Simulation summary

According to DFT-r2SCAN, a neutral missing Zn atom in Zn2OH(OH) in Cmc21, no. 36 (Zn-rich regime) has a formation energy of 1.12 eV.
At the DFT-r2SCAN level, Al2Zr2TaN6 in R-3m, no. 166 (nonmagnetic calculation) shows a calculated band gap of 0.00 eV.
At the DFT-HSE06 level, LiMg2(OH)2F3 in P3m1, no. 156 shows a calculated band gap of 5.92 eV.
According to r²SCAN+rVV10, Sc2TeSe2 in Imm2, no. 44 has a density of 4.85 g/cm³ and a cohesive energy of 5.00 eV/atom.
According to DFT-r2SCAN, Ni6BiSb5 in P-62m has a volume of 17.5 Å³ per atom.
At the r²SCAN+rVV10 level, WCoP in Pnma, no. 62 shows a magnetic moment of 0.00 μB per atom.
At the DFT-r2SCAN level, Mn2W3N5 in P-6m2 shows a bulk modulus of 279 GPa.
According to HSE06+D3, famatinite Cu3SbS4 in I-42m has a magnetic moment of 0.00 μB per atom.
At the DFT-r2SCAN level, the (101) surface plane of K2Ag3In in Pmma, no. 51 shows a work function of 2.34 eV.
According to r²SCAN+rVV10, ZnGa2GeP4 in I-4, no. 82 has a calculated least direct gap of 1.41 eV.
At the DFT-r2SCAN level, Tl4MnRu3O14 in R-3m, no. 166 shows a formation energy of -1.15 eV per atom.
At the DFT-r2SCAN level, MgIn5Nb6O24 in P-1, no. 2 shows a bulk modulus of 171 GPa.
According to r²SCAN+rVV10, GdSb12As10PTe36 in Cm, no. 8 has a volume of 31.5 Å³ per atom.
At the DFT-r2SCAN level, NaLiRh5CuAu4In20 in Cm, no. 8 shows a bulk modulus of 85 GPa.
According to r²SCAN+rVV10, La2MgSiN4 in P3121, no. 152 has a formation energy of -1.54 eV per atom.
At the r²SCAN+D4 level, the (101) surface plane of Cu2HfI6 in P21/c, no. 14 shows a surface energy of 0.19 J/m².
According to r²SCAN+rVV10, Ca3Sc8Ga3S16 in R-3m, no. 166 has a density of 3.12 g/cm³, an energy above competing phases of 92 meV/atom, a cohesive energy of 5.23 eV/atom and a states at Fermi level of 0.20 per eV per atom.
At the DFT-r2SCAN level, Y6Zr3NbSn6 in P312 shows a calculated band gap of 0.00 eV.
According to an optimally tuned hybrid (PBE-based, with a spin-orbit correction), chalcopyrite LiGaTe2 has a calculated excess of the least direct gap over the band gap, by the optimally tuned hybrid of 0.11 eV.
At the DFT-r2SCAN level, CsSc4GeN3 in Cmcm, no. 63 shows a bulk modulus of 42 GPa.
At the DFT-r2SCAN level, Zr10ON10 in P3, no. 143 shows a density of 6.83 g/cm³, an energy above competing phases of 49 meV/atom, a cohesive energy of 7.14 eV/atom and a states at Fermi level of 0.23 per eV per atom.
According to DFT-HSE06, Rb2MgCl4 in I4/mmm, no. 139 has a calculated least direct gap of 6.38 eV, a calculated band gap with spin-orbit coupling of 6.15 eV, a density of 2.72 g/cm³ and an energy above competing phases of -3 meV/atom.
According to DFT-r2SCAN, Co3Pt in P21/m, no. 11 has an energy above competing phases of 97 meV/atom and a states at Fermi level of 0.81 per eV per atom.
At the r²SCAN+rVV10 level, the (010) surface plane of Cs2LiGaAs2 in Ibam, no. 72 shows a semilocal ionisation energy of 1.46 eV and a semilocal electron affinity of 0.13 eV.
According to r²SCAN+rVV10, LiCuSc2Se4 in Pm has a volume of 21.3 Å³ per atom.
According to DFT-r2SCAN, TaRh6In5 in Cmmm, no. 65 has a formation energy of -0.53 eV per atom.
At the DFT-r2SCAN level, DyHf15C16 in Im-3m, no. 229 shows a density of 12.41 g/cm³, an energy above competing phases of 27 meV/atom and a states at Fermi level of 0.13 per eV per atom.
According to DFT-HSE06, MoO3 in Pnma, no. 62 has a volume of 14.6 Å³ per atom. Experiment gives it a volume of 12.69 Å³/atom (diffraction).
At the DFT-r2SCAN level, PrAu2Ga2 in P4/nmm, no. 129 shows a shear modulus of 36 GPa and a Young's modulus of 98 GPa.
At the r²SCAN+rVV10 level, CsPd4Zn2As2 in P4/mmm, no. 123 shows a density of 7.88 g/cm³, an energy above competing phases of 61 meV/atom, a cohesive energy of 3.63 eV/atom and a states at Fermi level of 0.40 per eV per atom.
According to DFT-HSE06, RaWS4 in P4/nbm, no. 125 has a calculated least direct gap of 2.30 eV.
According to DFT-HSE06, CaI2 in P-3m1 has a calculated band gap of 4.55 eV. As measured, it has a band gap of 6.0 eV.